* Mn3SbBi (R-3m): DFT (PBE) length of lattice vector a 5.782 Å, length of lattice vector c 19.31 Å
* VW4Si10 (I4/mmm), at 2 GPa: DFT (PBE) length of lattice vector a 3.199 Å, length of lattice vector c 39.18 Å, crystallographic density D_x 8.838 g/cm³, mean distance to the closest neighbouring atom 2.576 Å, distance from tungsten to the closest atom in its first coordination shell 2.601 Å, maximum first-shell W–neighbour separation r_max 2.661 Å
* Cd2BaCTe (P3m1): DFT (PBE) length of lattice vector a 4.381 Å, length of lattice vector c 7.986 Å, crystallographic density D_x 6.277 g/cm³, mean distance to the closest neighbouring atom 2.637 Å
* FeMgB3O7 (Cmme): PBE+U length of lattice vector a 7.866 Å, lattice parameter b 11.85 Å, length of lattice vector c 4.525 Å
* Sn3Pt8Gd3 (Pnnm): PBE+U length of lattice vector a 9.419 Å, lattice parameter b 13.27 Å, length of lattice vector c 4.538 Å
* chalcopyrite GaAgS2, biaxial ε_∥ = +3%, (001) plane: DFT (PBE) length of lattice vector a 5.958 Å, length of lattice vector c 10.22 Å, crystallographic density D_x 4.424 g/cm³, mean distance to the closest neighbouring atom 2.405 Å, distance from gallium to the closest atom in its first coordination shell 2.339 Å, maximum first-shell Ga–neighbour separation r_max 2.339 Å [observed: unstrained GaAgS2 (I-42d): a = 5.755 Å; unstrained GaAgS2 (chalcopyrite, I-42d): density 4.72 g/cm³ (X-ray)]
* CoNiSb6 (C2/m), +1% biaxial strain in the (001) plane: DFT (PBE) length of lattice vector a 13.08 Å, lattice parameter b 9.270 Å, length of lattice vector c 9.194 Å, crystallographic density D_x 7.188 g/cm³, mean distance to the closest neighbouring atom 2.561 Å, distance from antimony to the closest atom in its first coordination shell 2.543 Å
* MnNa4N2S (P4/mmm), 3 GPa: DFT (r2SCAN) length of lattice vector a 3.683 Å, length of lattice vector c 8.487 Å, crystallographic density D_x 2.986 g/cm³, mean distance to the closest neighbouring atom 2.235 Å, distance from sodium to the closest atom in its first coordination shell 2.359 Å, maximum first-shell Na–neighbour separation r_max 2.435 Å
* HfGeSi4N8 (I-4), biaxial ε_∥ = -3%, (001) plane: DFT (PBE) length of lattice vector a 6.565 Å, length of lattice vector c 6.982 Å, crystallographic density D_x 5.248 g/cm³, mean distance to the closest neighbouring atom 1.768 Å, distance from hafnium to the closest atom in its first coordination shell 1.997 Å, maximum first-shell Hf–neighbour separation r_max 1.997 Å
* RuTa5N6 (R3), 6 GPa: DFT (PBEsol) length of lattice vector a 5.361 Å, length of lattice vector c 17.84 Å, crystallographic density D_x 12.22 g/cm³, mean distance to the closest neighbouring atom 1.979 Å, ⟨d⟩ from the Ru site to its 4 NNs 2.071 Å
* ordered AlSe0.5S0.5 (Pmn21), -1.6% [100] uniaxial strain: DFT (PBE) length of lattice vector a 3.685 Å, lattice parameter b 9.349 Å, length of lattice vector c 5.838 Å, crystallographic density D_x 2.724 g/cm³, mean distance to the closest neighbouring atom 2.373 Å, distance from selenium to the closest atom in its first coordination shell 2.441 Å
* B4NPAs2 (Pmm2), at 3 GPa: PBE+D3(BJ) (remark: doubtful: the k-mesh, or the interpolation on it, may be too coarse) length of lattice vector a 3.109 Å, length of lattice vector c 5.445 Å, distance from phosphorus to the closest atom in its first coordination shell 1.760 Å, maximum first-shell P–neighbour separation r_max 1.772 Å
* TaGa3 (I4/mmm), +1% biaxial strain in the (001) plane: DFT (PBEsol) length of lattice vector a 3.830 Å, length of lattice vector c 8.613 Å, crystallographic density D_x 10.25 g/cm³, mean distance to the closest neighbouring atom 2.708 Å, distance from gallium to the closest atom in its first coordination shell 2.708 Å, maximum first-shell Ga–neighbour separation r_max 2.882 Å [observed: unstrained TaGa3 (I4/mmm): a = 3.79, c = 8.94 Å (diffraction)]
* Hf2NiCu (Amm2): DFT (PBEsol) length of lattice vector a 4.066 Å, lattice parameter b 3.225 Å, length of lattice vector c 9.814 Å, crystallographic density D_x 12.37 g/cm³, mean distance to the closest neighbouring atom 2.612 Å, distance from copper to the closest atom in its first coordination shell 2.551 Å
* Mn2CrSi6 (C222): DFT (PBE) length of lattice vector a 4.373 Å, lattice parameter b 7.607 Å, length of lattice vector c 12.79 Å
* VMnOF5 (P31): PBE+U length of lattice vector a 5.464 Å, length of lattice vector c 13.78 Å
* ordered Ge0.5Si2.5N4 (Pm), biaxial ε_∥ = -1.5%, (001) plane: DFT (PBE) length of lattice vector a 7.602 Å, lattice parameter b 2.911 Å, length of lattice vector c 7.777 Å, crystallographic density D_x 3.593 g/cm³, mean distance to the closest neighbouring atom 1.740 Å, distance from silicon to the closest atom in its first coordination shell 1.724 Å
* InYN2 (P4/mmm), biaxial ε_∥ = +1%, (001) plane: DFT (PBEsol) length of lattice vector a 3.406 Å, length of lattice vector c 4.739 Å, crystallographic density D_x 6.999 g/cm³, mean distance to the closest neighbouring atom 2.370 Å, distance from nitrogen to the closest atom in its first coordination shell 2.370 Å, maximum first-shell N–neighbour separation r_max 2.408 Å
* RuZrSr2O6 (I4/m), biaxial ε_∥ = +3.6%, (001) plane: DFT (r2SCAN) length of lattice vector a 5.871 Å, length of lattice vector c 7.953 Å, crystallographic density D_x 5.616 g/cm³, mean distance to the closest neighbouring atom 2.150 Å, distance from oxygen to the closest atom in its first coordination shell 1.935 Å, maximum first-shell O–neighbour separation r_max 2.123 Å
* SnNiAgO4 (Imma): PBE+U length of lattice vector a 6.225 Å, lattice parameter b 6.443 Å, length of lattice vector c 9.024 Å
* ordered Cd0.2Zn0.8Se (I-4m2), +0.8% [110] uniaxial strain: DFT (PBE) length of lattice vector a 4.122 Å, length of lattice vector c 29.20 Å, crystallographic density D_x 5.147 g/cm³, mean distance to the closest neighbouring atom 2.510 Å, distance from cadmium to the closest atom in its first coordination shell 2.660 Å, maximum first-shell Cd–neighbour separation r_max 2.660 Å
* Al3P2As (P-3m1), +1% biaxial strain in the (0001) plane: DFT (r2SCAN) length of lattice vector a 3.634 Å, length of lattice vector c 8.896 Å, crystallographic density D_x 3.555 g/cm³, mean distance to the closest neighbouring atom 2.545 Å, distance from aluminum to the closest atom in its first coordination shell 2.520 Å, maximum first-shell Al–neighbour separation r_max 2.638 Å
* palmierite-type Nb2Ba3O8: DFT (r2SCAN) length of lattice vector a 6.060 Å, length of lattice vector c 21.35 Å, crystallographic density D_x 5.324 g/cm³, mean distance to the closest neighbouring atom 2.030 Å, maximum first-shell Ba–neighbour separation r_max 2.782 Å [observed: a = 6.048, c = 21.289 Å (diffraction)]
* Pb3Se2Te (P-3m1), -1.5% biaxial strain in the (0001) plane: DFT (PBEsol) length of lattice vector a 4.324 Å, length of lattice vector c 10.94 Å, crystallographic density D_x 8.504 g/cm³, mean distance to the closest neighbouring atom 3.069 Å, distance from selenium to the closest atom in its first coordination shell 3.045 Å, maximum first-shell Se–neighbour separation r_max 3.049 Å
* Mo3P (I-42m), biaxial ε_∥ = -2.4%, (001) plane: DFT (r2SCAN) length of lattice vector a 9.570 Å, length of lattice vector c 4.934 Å, crystallographic density D_x 9.373 g/cm³, mean distance to the closest neighbouring atom 2.429 Å, distance from phosphorus to the closest atom in its first coordination shell 2.400 Å, maximum first-shell P–neighbour separation r_max 2.539 Å [observed: unstrained Mo3P (I-42m): a = 9.793, c = 4.825 Å (173 K, diffraction), density 9.087 g/cm³ (X-ray)]
* ordered Ba0.5Sr0.5Hf0.5Ti0.5O3 (Pmm2): DFT (PBE) length of lattice vector a 5.733 Å, lattice parameter b 5.737 Å, length of lattice vector c 4.160 Å, crystallographic density D_x 6.641 g/cm³, mean distance to the closest neighbouring atom 2.128 Å
* AlIrRuTi (P4mm), 3 GPa: DFT (PBEsol) length of lattice vector a 3.027 Å, length of lattice vector c 5.964 Å, crystallographic density D_x 11.19 g/cm³, mean distance to the closest neighbouring atom 2.591 Å, distance from iridium to the closest atom in its first coordination shell 2.615 Å, maximum first-shell Ir–neighbour separation r_max 3.027 Å
* Ti2NbHf2C5 (Imm2), biaxial ε_∥ = -1%, (001) plane: DFT (r2SCAN) length of lattice vector a 3.143 Å, lattice parameter b 4.451 Å, length of lattice vector c 15.93 Å, crystallographic density D_x 9.026 g/cm³, mean distance to the closest neighbouring atom 2.202 Å, distance from carbon to the closest atom in its first coordination shell 2.167 Å
* ordered CuGa0.5Al0.5Se2 (I-4): DFT (PBE) length of lattice vector a 5.657 Å, length of lattice vector c 11.20 Å, crystallographic density D_x 5.000 g/cm³, mean distance to the closest neighbouring atom 2.437 Å
* MgAg2 (Cmcm), at 12 GPa: DFT (PBEsol) length of lattice vector a 8.507 Å, lattice parameter b 4.755 Å, length of lattice vector c 4.597 Å, crystallographic density D_x 8.575 g/cm³, mean distance to the closest neighbouring atom 2.727 Å, distance from magnesium to the closest atom in its first coordination shell 2.727 Å
* KBiZr2O6 (Amm2), at 8 GPa: DFT (PBEsol) length of lattice vector a 8.190 Å, lattice parameter b 5.716 Å, length of lattice vector c 5.811 Å, crystallographic density D_x 6.428 g/cm³, mean distance to the closest neighbouring atom 2.112 Å, ⟨d⟩ from the Zr site to its 6 NNs 2.061 Å
* Ni2CrP2O8 (P21/c): PBE+U length of lattice vector a 4.864 Å, lattice parameter b 9.589 Å, length of lattice vector c 8.020 Å, lattice angle β of the conventional cell 126.3 deg